Computed values

According to rev-vdW-DF2, perovskite CuF3K (No. 140) (remark: without LO-TO splitting) has a highest-frequency Γ mode without LO–TO splitting of 462 cm^-1.
At the vdW-DF2 level, Be (No. 194) (remark: without LO-TO splitting) shows a highest-frequency Γ mode without LO–TO splitting of 693 cm^-1.
According to PET-OMat, harmonic, on a structure that the potential relaxed and DFT didn't, S3SnZr (No. 62) (remark: without LO-TO splitting) has a highest-frequency Γ mode without LO–TO splitting of 319 cm^-1. Experiment gives it a highest zone-centre phonon of 331.5 cm⁻¹ (single crystal, 5 K, Raman).
At the r2SCAN+rVV10 level, diamond cubic Si (Fd-3m) (remark: without LO-TO splitting) shows a highest-frequency Γ mode without LO–TO splitting of 521 cm^-1. As measured, Si (Fd-3m) has a highest zone-centre phonon of 521 cm⁻¹ (diamond, Raman scattering).
According to r2SCAN+D3, Hf2La2O7 pyrochlore (remark: without LO-TO splitting) has a highest-frequency Γ mode without LO–TO splitting of 762 cm^-1. In the lab, Hf2La2O7 (Fd-3m) shows a highest zone-centre phonon of 755 cm⁻¹ (pyrochlore, powder, highest Raman-active mode, F2g, Raman spectroscopy).
According to HSE06+D3, GdFeO3-type O3TiY (remark: without LO-TO splitting) has a highest-frequency Γ mode without LO–TO splitting of 698 cm^-1. Experiment gives it a highest zone-centre phonon of 650 cm⁻¹ (single crystal, 80 K, polarized Raman scattering).
At the SCAN level, wurtzite AlN (P63mc) (remark: without LO-TO splitting) shows a highest-frequency Γ mode without LO–TO splitting of 744 cm^-1. Measurements on AlN (F-43m) find a highest zone-centre phonon of 646 cm⁻¹ (film, infrared spectroscopic ellipsometry).
At the vdW-DF3-opt2 level, α-Cr2O3 (remark: without LO-TO splitting) shows a highest-frequency Γ mode without LO–TO splitting of 635 cm^-1.
At the DFT (PBE) level, AsIn (remark: without LO-TO splitting) shows a highest-frequency Γ mode without LO–TO splitting of 199 cm^-1. Experimentally, it has a highest zone-centre phonon of 217 cm⁻¹ (at room temperature, by Raman scattering).
At the PBEsol, harmonic, on the crystal relaxed again in that level, spinel Ga2O4Zn (No. 227) (remark: without LO-TO splitting) shows a highest-frequency Γ mode without LO–TO splitting of 683 cm^-1. As measured, it has a highest zone-centre phonon of 706 cm⁻¹ (powder, Raman).
At the MS2 level, MAX-phase CGeV2 (remark: without LO-TO splitting) shows a highest-frequency Γ mode without LO–TO splitting of 679 cm^-1.
At the optB86b-vdW level, Li3NiCoMnO6 (C2) (remark: without LO-TO splitting) shows a highest-frequency Γ mode without LO–TO splitting of 577 cm^-1.
At the PBEsol, harmonic, on the crystal relaxed again in that level, ε-FeSi (No. 198) (remark: without LO-TO splitting) shows a highest-frequency Γ mode without LO–TO splitting of 476 cm^-1. Measurements on it find a highest zone-centre phonon of 454 cm⁻¹ (cubic B20, single crystal, 4 K, far-infrared reflectivity).
According to vdW-DF3-opt2, cryolite-type F6K3Y (No. 14) (remark: without LO-TO splitting) has a highest-frequency Γ mode without LO–TO splitting of 456 cm^-1.
At the MS2 level, trippkeite (As2CuO4) (remark: without LO-TO splitting) shows a highest-frequency Γ mode without LO–TO splitting of 791 cm^-1. In the lab, it shows a highest zone-centre phonon of 806.4 cm⁻¹ (tetragonal trippkeite (schafarzikite type), 295 K, Raman spectroscopy).
According to optB88-vdW, Mn2O4Zn (No. 141) (remark: without LO-TO splitting) has a highest-frequency Γ mode without LO–TO splitting of 646 cm^-1. In experiments on it, the highest zone-centre phonon is 679 cm⁻¹ (tetragonal spinel, ceramic, 300 K, micro-Raman scattering).
At the DFT-LDA level, AlSb (F-43m) (remark: without LO-TO splitting) shows a highest-frequency Γ mode without LO–TO splitting of 316 cm^-1. In the lab, it shows a highest zone-centre phonon of 319 cm⁻¹ (infrared reststrahlen reflectivity).
At the RPBE level, Mg2Si (No. 225) (remark: without LO-TO splitting) shows a highest-frequency Γ mode without LO–TO splitting of 265 cm^-1. As measured, it has a highest zone-centre phonon of 267 cm⁻¹ (at 300 K).
According to r2SCAN0, NaCl-type TeTm (explicit 4f valence electrons) (remark: without LO-TO splitting) has a highest-frequency Γ mode without LO–TO splitting of 105 cm^-1. In the lab, it shows a zone-centre TO phonon of 115 cm⁻¹ (IR reflectivity).
According to revPBE, β-Br8Nb3 (remark: it relaxed far from the starting structure; without LO-TO splitting) has a highest-frequency Γ mode without LO–TO splitting of 289 cm^-1. When it is measured, the highest zone-centre phonon is 310 cm⁻¹ (300 K, polarized Raman scattering).
At the vdW-DF3-opt2 level, KLuO8W2 (No. 15) (remark: without LO-TO splitting) shows a highest-frequency Γ mode without LO–TO splitting of 915 cm^-1.
At the OFR2 level, Cu3N (No. 221) (remark: without LO-TO splitting) shows a highest-frequency Γ mode without LO–TO splitting of 664 cm^-1. As measured, Cu3N (cubic anti-ReO3, Pm-3m) has a highest zone-centre phonon of 629.1 cm⁻¹ (film, FTIR reflectivity and transmissivity).
At the AM05 level, rock-salt OSr (remark: without LO-TO splitting) shows a highest-frequency Γ mode without LO–TO splitting of 194 cm^-1. In experiments on OSr (Fm-3m), the highest zone-centre phonon is 224.2 cm⁻¹ (TO mode).
At the SCAN level, bismuthinite (Bi2S3) (No. 62) (remark: without LO-TO splitting) shows a highest-frequency Γ mode without LO–TO splitting of 299 cm^-1.
According to MS2, honeycomb IrLi2O3 (remark: without LO-TO splitting) has a highest-frequency Γ mode without LO–TO splitting of 627 cm^-1. Measurements on it find a highest zone-centre phonon of 640 cm⁻¹ (powder, micro-Raman).
At the DFT-LDA level, SrFe2As2 (I4/mmm) (remark: without LO-TO splitting) shows a highest-frequency Γ mode without LO–TO splitting of 338 cm^-1. Experiment gives it a highest zone-centre phonon of 264 cm⁻¹ (tetragonal ThCr2Si2 type, 300 K, polarized Raman scattering).
At the r2SCAN+D4 level, wurtzite InN (P63mc) (remark: without LO-TO splitting) shows a highest-frequency Γ mode without LO–TO splitting of 579 cm^-1. In experiments on InN (F-43m), the highest zone-centre phonon is 457 cm⁻¹ (film, Raman scattering).
According to HSEsol, rock-salt AgF (remark: without LO-TO splitting) has a highest-frequency Γ mode without LO–TO splitting of 181 cm^-1. In the lab, it shows a zone-centre TO phonon of 5.1 THz, or 170 cm⁻¹ (NaCl structure).
At the PET-OMat, harmonic, on a structure that the potential relaxed and DFT didn't level, BiMnO3 (No. 15) (remark: without LO-TO splitting) shows a highest-frequency Γ mode without LO–TO splitting of 551 cm^-1. Measurements on it find a highest zone-centre phonon of 635 cm⁻¹ (monoclinic distorted perovskite, single crystal, 300 K, Raman).
At the LAK level, cubic diamond (C) (remark: without LO-TO splitting) shows a highest-frequency Γ mode without LO–TO splitting of 1342 cm^-1. When it is measured, the highest zone-centre phonon is 1331 cm⁻¹ (diamond, Raman).
According to PBE+D3, BiITe (No. 156) (remark: without LO-TO splitting) has a highest-frequency Γ mode without LO–TO splitting of 151 cm^-1. Experimentally, it has a highest zone-centre phonon of 150 cm⁻¹ (trigonal layered ambient-pressure phase, single crystal, polarised Raman spectroscopy).
According to LAK, InSb (remark: without LO-TO splitting) has a highest-frequency Γ mode without LO–TO splitting of 167 cm^-1. In the lab, it shows a highest zone-centre phonon of 179.6 cm⁻¹ (zincblende, 300 K, polarized micro-Raman).